Computed values

With DFT-r2SCAN, we obtain for KNi$_4$Te$_2$Se$_2$ in I4/mmm, No. 139 an E$_f$ of -0.43 eV per atom.

Calculations on Pd$_3$Se$_3$SCl$_2$ in Cm, No. 8 with r2SCAN+rVV10 yield an E$_f$ of -0.45 eV per atom.

Calculations on Na$_2$LiAl(BO$_3$)$_2$ in P$\bar{3}$m1, No. 164 with DFT-HSE06 yield a theoretical direct band gap of 5.51 eV.

With DFT-r2SCAN, we obtain for Pb$_2$CuF$_6$ in Cmcm, No. 63 a total magnetic moment per atom of 0.00 Bohr magnetons per atom.

Calculations on CsSrBi in P6$_3$/mmc, No. 194 with r2SCAN+rVV10 yield a theoretical bandgap energy of 0.71 eV.

Calculations on Si$_2$BON$_3$ in P6$_1$, No. 169 with DFT-r2SCAN yield an E$_f$ of -1.57 eV per atom.

With DFT-r2SCAN, we obtain for Co$_5$Ni in P4/mmm, No. 123 a V/N of 10.9 Å³ per atom.

With DFT-r2SCAN, we obtain for AgBr in P6$_3$/mmc, No. 194 a V/N of 24.4 Å³ per atom. When AgBr (Fm-3m) is measured, the volume is 24.07 Å³/atom (diffraction).

With DFT-HSE06, we obtain for Sr$_3$N$_2$Te in Pnma, No. 62 a theoretical bandgap energy of 0.56 eV.

Calculations on Pt$_2$IrO$_4$ in P4$_2$/mmc, No. 131 with DFT-r2SCAN yield a V/N of 12.5 Å³ per atom.

Calculations on ScClF2 in P4/mmm with DFT-r2SCAN yield a V/N of 20.1 Å³ per atom.

Calculations on TlY$_2$F$_7$ in P2$_1$/m, No. 11 with DFT-PBE yield a V/N of 14.8 Å³ per atom.